DFT results

When the (010) surface of PdAuSn8 (C222) (11.6 Å film) is calculated with GGA-PBE (remark: doubtful), the density of states within about 0.2 eV of the Fermi energy is 0.478 states/eV per atom. We ran PBE+D4 on the B2AsSb (11-20) surface (R3m, rhombohedral) (film thickness 3.5 Å) and found that its surface formation energy is 1.19 J/m². When As substituting for S in a sheet of GeS (1 in 16) is calculated with GGA-PBE, the calculated widest band gap in the vicinity of the Fermi level is 1.113 eV and the calculated energy gap between occupied and unoccupied states is 0.000 eV. We ran HSE on Bi incorporated on the Te sublattice (site 2 of 3) in a sheet of ordered Sb2Se1.5Te1.5 (with 16.7% bismuth) and found that its calculated widest band gap in the vicinity of the Fermi level is 0.679 eV and its calculated energy gap between occupied and unoccupied states is 0.000 eV. When Si incorporated on the Sb sublattice in ordered AlSb0.25P0.75 (P-43m, cubic) (1 of 4 replaced) is calculated with GGA-PBEsol, the cell length a is 5.613 Å, the average distance from the dopant site to its 4 nearest neighbors is 2.394 Å and the volume change per atom is -1.504 %. We ran LDA on Sn2ZrS6 (C2/m, monoclinic) (remark: doubtful: the gap is so narrow that the bands may be inverted) and found that its mh* (harmonic average over directions) is 0.397 m_e. We ran MACE-MPA-0 (machine-learned potential) on the wurtzite GaAs (11-20) surface (film thickness 6.0 Å) and found that its surface formation energy is 0.51 J/m². Experimentally, GaAs (F-43m) has a surface energy of 0.76 J/m² ((110) face, fracture surface energy). When the PbSiGe2 (11-20) surface (P3m1, trigonal) (film thickness 6.3 Å) is calculated with GGA-PBEsol, the mean distance to the closest neighbouring atom is 2.498 Å, the separation of the film's two opposite outermost atomic planes is 4.916 Å and the shortest nearest-neighbor distance is 2.381 Å. When the neutral Te self-interstitial in GeSb2Se2Te2 (R3m, rhombohedral) (28 atoms per supercell) is calculated with LDA, the calculated energy gap between occupied and unoccupied states is 0.000 eV. When As substituting for Te in Cs3TeF (Pm-3m) (1 in 7) is calculated with GGA-PBE, the cell length a is 5.912 Å, the average distance from the dopant site to its 12 nearest neighbors is 4.164 Å and the volume change per atom is -0.262 %. We ran GGA-PBE on Cl substituting for S in HgCdSTe (P-4m2) (1 in 8) and found that its substitutional energy is -0.46 eV. When Cs2AgInCl2F4 (I4/mmm) is calculated with r²SCAN, the average volume per atom is 23.0 A^3/atom. When Ga-I is calculated with LDA, the density of states within about 0.2 eV of the Fermi energy is 0.204 states/eV per atom. We ran GGA-PBEsol on neutral antisite Co on the Al sublattice (8-fold site) in Al4NiCoRu2 (R-3m, rhombohedral) (32 atoms per supercell) and found that its avg. 1NN radial relaxation around the defect (+ outward, − inward) is -0.013 Å and its maximum host-atom displacement Δr_max is 0.034 Å. We ran LDA on the neutral Al self-interstitial in rhombohedral Al4C3 (R-3m, rhombohedral) (49-atom supercell at +1.5% equibiaxial strain parallel to (0001), Al-rich growth conditions) (remark: doubtful: it includes the strain energy of another functional's geometry) and found that its energy of formation is 3.65 eV. We ran PBE+D3 on the GaAlIn3N2As3 (010) surface (Cm, monoclinic) (film thickness 7.8 Å) and found that its calculated energy band gap is 0.72 eV. We ran GGA-PBE on L12 Ni3Fe (Pm-3m) and found that its cell length a is 3.541 Å. Measurements on it find a = 3.552 Å (ordered Cu3Au type). We ran PBE+D3 on a sheet of InGaSSe (R3m) (1 layer) (remark: doubtful) and found that its mh* (harmonic average over directions) is 3.687 m_e. We ran GGA-PBE on the (0001) surface of omega-Zr (P6/mmm) (11.4 Å film) and found that its density of states within about 0.2 eV of the Fermi energy is 1.188 states/eV per atom. When GeBi2Se4 (R3m) is calculated with r²SCAN+rVV10, the cell length a is 4.072 Å and the unit-cell parameter c is 39.94 Å. When K3CsCl2I2 (I4/mmm, tetragonal) is calculated with r²SCAN (remark: doubtful), the mh* (harmonic average over directions) is 1.301 m_e. We ran HSE06@PBE on a (0001) slab of Ga2O3 (roughly 9 angstroms thick) and found that its calculated direct gap Eg,dir is 4.372 eV. We ran WC on InAl2AsSb2 (I-4m2) and found that its calculated widest band gap in the vicinity of the Fermi level is 0.465 eV and its calculated energy gap between occupied and unoccupied states is 0.465 eV. We ran PBEsol+D3(BJ) on boron subarsenide (B6As) and found that its E_f is -0.17 eV/atom. We ran MACE-MPA-0 (machine-learned potential) on a neutral N vacancy (site 3 of 3) in AlGa2N3 (Cmc2_1, orthorhombic) (vs. pure elements, 24 atoms/cell) and found that its energy of formation is 3.80 eV. When the ferroelectric orthorhombic HfO2 (100) surface (film thickness 5.2 Å) is calculated with HSEsol, the ionization potential (IP) is 8.58 eV. When the CsCl-type AlSc (110) surface (film thickness 7.1 Å) is calculated with RPBE (remark: doubtful: it includes the strain energy of another functional's geometry), the surface formation energy is 1.22 J/m². When the In2NP (100) surface (Pmn2_1, orthorhombic) (film thickness 7.6 Å) is calculated with GGA-PBEsol, the mean distance to the closest neighbouring atom is 2.214 Å, the separation of the film's two opposite outermost atomic planes is 6.725 Å and the shortest nearest-neighbor distance is 2.076 Å. We ran LDA on the NiTiGe2 (100) surface (Pmn2_1, orthorhombic) (film thickness 3.9 Å) (remark: doubtful: it includes the strain energy of another functional's geometry) and found that its surface formation energy is 1.38 J/m². We ran MACE-MPA-0 (machine-learned potential) on the hexagonal ZnTe (10-10) surface (P6_3mc, hexagonal) (film thickness 7.4 Å) and found that its surface formation energy is 0.18 J/m². In the lab, ZnTe (F-43m) shows a surface energy of 0.56 J/m² ((110) face, fracture energy, fracture experiments). We ran GGA-PBE on the antifluorite PtK2Cl6 (111) surface (film thickness 11.5 Å) and found that its mean distance to the closest neighbouring atom is 2.578 Å, its separation of the film's two opposite outermost atomic planes is 8.489 Å and its shortest nearest-neighbor distance is 2.343 Å. When FeNi (C2/m, monoclinic) is calculated with GGA-PBE, the magnetization M is 1.63 Bohr magnetons per atom. In experiments on Fe0.5Ni0.5 (alloy, Fm-3m), the saturation moment per atom is 1.65 μB (magnetisation).